Calculated properties

| crystal | space group | experiment | functional | atomic volume [Å³ per atom] |
|---|---|---|---|---|
| rock-salt BaS | Fm-3m | volume = 32.58 Å³/atom (diffraction) | DFT (PBE) | 33.2 |